First-principles data

## Al₂₃O₇ [No. 156]
r²SCAN+rVV10 results
calculated energy gap: 0.00 eV

## NiSiO3 [R-3]
HSE06 results
calculated energy gap: 5.31 eV

## K2Ba5Nb8O26 [C2/m]
r2SCAN results
calculated density: 4.93 g/cm3
energy above the lowest-energy combination of other phases: 47 meV atom⁻¹
crystal binding energy relative to isolated atoms: 6.37 eV per atom

## Ag₂GeS₂Te [No. 44], (010) surface
r²SCAN+rVV10 results
surface formation energy: 0.40 J m⁻²

## MoO₆RbV [No. 62]
r2SCAN results
magnetic moment per atom: 0.00 μ_B/atom

## cubic O₂Sn [No. 205]
r2SCAN results
atomic volume: 11.1 Å³/atom
observed: O2Sn (P42/mnm): volume 11.91 Å³/atom (diffraction)

## PdIn2O4 [Immm]
HSE06 results
calculated energy gap: 1.13 eV

## GaS₁₂Se₆TaW₈ [No. 194]
r²SCAN+rVV10 results
atomic volume: 20.5 Å³/atom

## AlAuLi [No. 216], (111) surface
r2SCAN results
surface formation energy: 0.68 J m⁻²

## Co₅Mo₆Si₂ [No. 12]
r2SCAN results
shear elastic modulus: 148 GPa
modulus of elasticity: 372 GPa

## Ta48CrSi15 [P1]
r2SCAN results
shear elastic modulus: 88 GPa
modulus of elasticity: 232 GPa

## CaO₄Ti₂ [No. 63]
r2SCAN results
B0: 195 GPa

## C₈Mg₃V₇ [No. 87], (110) surface
r2SCAN results
surface formation energy: 1.77 J m⁻²

## Co₈Si₇W₈ [No. 6], no spin
r2SCAN results
calculated density: 12.31 g/cm3
crystal binding energy relative to isolated atoms: 6.03 eV per atom
total density of states (TDOS) at EF: 0.541 per eV per atom

## AlMoOsSi₂ [No. 107]
r2SCAN results
shear elastic modulus: 132 GPa
modulus of elasticity: 329 GPa

## Sc5Se6 [C2/m]
r2SCAN results
atomic volume: 21.8 Å³/atom

## Ag₂Ga₂SeTe₃ [No. 5]
HSE06 results
calculated direct band gap: 1.26 eV
calculated band gap in the presence of spin-orbit coupling: 1.08 eV

## NiPtSi₂ [No. 11], (001) surface, no spin
r2SCAN results
surface formation energy: 1.58 J m⁻²

## CoKNi₂O₄ [No. 65]
r²SCAN+U+rVV10 results
magnetic moment per atom: 0.00 μ_B/atom

## AgCl₃₁Re₈Se₈Te₈ [No. 1]
HSE06+D3 results
atomic volume: 26.3 Å³/atom

## Lu₈O₂₁Si₄ [No. 1]
r2SCAN results
ε∞ (r2SCAN): 3.38

## CaFe4Ga2 [P42/mnm]
r2SCAN results
calculated density: 6.12 g/cm3
energy above the lowest-energy combination of other phases: 201 meV atom⁻¹
crystal binding energy relative to isolated atoms: 3.83 eV per atom
total density of states (TDOS) at EF: 0.49 per eV per atom

## SbTiY [No. 129]
r²SCAN+rVV10 results
B0: 91 GPa

## Nb5H4S2 [I4/mmm]
PBEsol results
calculated density: 7.02 g/cm3
energy above the lowest-energy combination of other phases: 88 meV atom⁻¹
total density of states (TDOS) at EF: 0.48 per eV per atom